First-principles data

Ba(IO₃)₂·H₂O [C2/c]; revPBE; volume 17.6 Å³ per atom; vs experiment: volume = 14.91 Å³/atom (diffraction)
pyrochlore lanthanum hafnate [Fd-3m]; BLYP (remark: the highest of several); LO phonon at Γ 608 cm⁻¹
alpha-iron tetraphosphide, on the r2SCAN structure; HISS; calculated band gap 2.46 eV; vs experiment: band gap = 0.32 eV (monoclinic, 300 K, thermal gap, twice the resistivity activation energy, resistivity vs temperature)
MoSi2-type OsAl₂; revPBE; lattice constant a 3.195 Å; lattice constant c 8.376 Å; vs experiment: a = 3.162, c = 8.302 Å
tetragonal LaOCl [P4/nmm]; vdW-DF3-opt2; volume 19.2 Å³ per atom; vs experiment: volume = 19.46 Å³/atom (diffraction)
cubic perovskite barium zirconate; HSE (remark: the highest of several); LO phonon at Γ 696 cm⁻¹
Ni₂NbAl [Fm-3m]; GGA-PBE; volume 13.5 Å³ per atom
shandite-type Co₃Sn₂S₂; HSEsol; Debye temperature 374 K
P-phase NaNbO3 [Pbcm]; r2SCAN+D3; lattice constant a 5.479 Å; lattice constant b 5.554 Å; lattice constant c 15.395 Å; vs experiment: a = 3.915 Å (perovskite, on the paper's own axes)
K₃Cu₃Th₂S₇ [Cmcm]; GGA-PBEsol; volume 22.8 Å³ per atom; vs experiment: K3Cu3Th2S7 (Pbcn): volume = 23.32 Å³/atom (273 K, diffraction)
B2 LaAg; r2SCANh; elastic constant C33 81.2 GPa; elastic constant C44 23.3 GPa; elastic constant C66 23.3 GPa; vs experiment: C44 = 20.9 GPa (270 K, elastic constant measurement)
garnet-type Co₃Al₂Si₃O₁₂; r2SCANh; elastic constant C33 326 GPa; elastic constant C44 95.0 GPa; elastic constant C66 95.0 GPa
Na₂Mg(CO₃)₂ [R-3]; LDA; isotropic shear modulus 42.8 GPa; isotropic Young's modulus 110 GPa; isotropic Poisson's ratio 0.284; elastic constant C11 200 GPa; elastic constant C12 57.2 GPa; elastic constant C13 41.8 GPa
La₃Te₄ [I-43d]; optB88-vdW; longitudinal speed of sound 3.56 km/s; transverse speed of sound 1.89 km/s; Debye temperature 196 K; vs experiment: Debye temperature = 205 K (calorimetric, low-temperature heat capacity)
K₂CuIn₃Se₆ [C2/c]; B3LYP; calculated least direct gap 1.95 eV
La2MgTiO6 [P21/c]; HSE; lattice constant a 5.538 Å; lattice constant b 5.590 Å; lattice constant c 9.599 Å; cell angle β 125.15 degrees; vs experiment: a = 5.564 Å (powder XRD, on the paper's own axes)